{"formula": "ZrHf", "sg": "#164", "xc": "DFT (PBEsol)", "energy of formation [eV/atom]": 0.01}
{"formula": "PbSn3Se4", "sg": "#221", "case": "In_Sn, 1 of 12 replaced", "xc": "DFT-LDA", "calculated gap between filled and empty levels [eV]": 0.000}
{"formula": "Hf3SSe2Te3", "sg": "#8", "case": "free-standing 2D crystal, number of layers: 1", "xc": "PBE+D3(BJ)", "energy of formation [eV/atom]": -1.01}
{"formula": "GaAl3N4", "sg": "Cm", "case": "(010) surface, 7.8 Å film", "xc": "DFT (PBEsol)", "calculated band gap [eV]": 2.45, "experimental value": "Al0.75Ga0.25N (alloy, wurtzite, P63mc): band gap 5.25 eV (film, 300 K, deep-UV photoluminescence)"}
{"formula": "Mo4NbY", "sg": "#216", "case": "neutral Va_Mo, 24-atom supercell, elemental reference states", "xc": "DFT (PBE)", "remark": "doubtful: it includes the strain energy of another functional's geometry", "defect formation energy [eV]": 2.68}
{"formula": "CaLi2GeO4", "sg": "#121", "case": "(100) facet, 12.8-Å-thick slab", "xc": "PBE+D3(BJ)", "remark": "doubtful: it includes the strain energy of another functional's geometry", "surface energy [J/m2]": 1.30}
{"formula": "CrSr3N3", "sg": "#176", "case": "(0001) facet, 7.9-Å-thick slab", "xc": "DFT (PBE)", "remark": "doubtful", "work function [eV]": 2.63}
{"formula": "Al4B4N4AsP3", "sg": "#187", "xc": "DFT-LDA", "energy of formation [eV/atom]": -0.50}
{"formula": "Sc4AlN5", "sg": "I4/m", "case": "(110) surface, 4.9 Å film", "xc": "DFT (PBEsol)", "mean distance to the nearest neighbour [Å]": 2.033, "distance between the film's outermost nuclei [Å]": 3.637, "shortest distance between two atoms [Å]": 2.015}
{"formula": "α-cristobalite SiO2", "case": "(100) facet, 10.1-Å-thick slab", "xc": "SevenNet-0+D3(BJ) (machine-learned potential)", "surface energy [J/m2]": 1.90, "experimental value": "SiO2 (phase not stated): mean surface energy 0.287 J/m² (surface free energy in vacuo)"}
{"formula": "Sn3SiGe4", "sg": "#215", "xc": "PET-MAD-S 1.6 (machine-learned potential)", "volume [Å³/atom]": 26.9}
{"formula": "Ta2O5", "sg": "#65", "case": "(010) facet, 13.0-Å-thick slab", "xc": "WC", "ionization energy [eV]": 5.67}
{"formula": "WHfCN", "sg": "#156", "case": "(11-20) facet, 8.9-Å-thick slab", "xc": "DFT-LDA", "work function [eV]": 3.98}
{"formula": "wurtzite SnC", "case": "(11-20) facet, slab thickness 10.7 Å, H-passivated", "xc": "r2SCAN meta-GGA", "ionization energy [eV]": 4.71}
{"formula": "rhombohedral Sb2Se3", "case": "free-standing 2D crystal, N = 2 layers", "xc": "DFT-LDA", "ionization energy [eV]": 5.22, "experimental value": "Sb2Se3 (orthorhombic, Pbnm setting, Pnma): ionisation energy 5.13 eV ((100) face, XPS valence band edge and secondary electron cut-off)"}
{"formula": "C40 NbSi2", "xc": "DFT (PBE)", "remark": "doubtful: it includes the strain energy of another functional's geometry", "energy of formation [eV/atom]": -0.56, "experimental value": "formation enthalpy -138 kJ/mol (298 K)"}
{"formula": "MoTiZrHfSi8", "sg": "#3", "xc": "DFT (PBE)", "density of states within about 0.4 eV of the Fermi level [states/eV per atom]": 0.332, "energy of mixing from Zr2TiMoSi8 and Hf2TiMoSi8 in the P2 structure [meV/atom]": 0.847}
{"formula": "Al4P3As", "sg": "#38", "case": "neutral Al_As, 32-atom supercell, elemental reference states", "xc": "DFT-LDA", "remark": "doubtful: it includes the strain energy of another functional's geometry", "defect formation energy [eV]": 3.89}
{"formula": "CdCl2", "case": "In_Cd in a sheet, x_In = 25%", "xc": "r2SCAN meta-GGA", "remark": "doubtful", "ionization energy [eV]": 5.18}
{"formula": "GaInLi3", "sg": "#160", "xc": "DFT (PBEsol)", "lowest optical phonon at the zone centre (negative if imaginary) [cm⁻¹]": 111.6}
{"formula": "NaBiO2", "sg": "P21/m", "xc": "DFT (PBE)", "shortest distance between two atoms [Å]": 2.153}
{"formula": "SnZnO3", "sg": "#12", "xc": "DFT (PBE)", "mean electron mass [m_e]": 0.16}
{"formula": "MgZnTe2", "sg": "P3m1", "xc": "r2SCAN+rVV10", "calculated smallest direct gap [eV]": 1.895}
{"formula": "CsCl-type CdSr", "case": "(110) facet, 14.0-Å-thick slab", "xc": "r2SCAN meta-GGA", "work function [eV]": 2.88}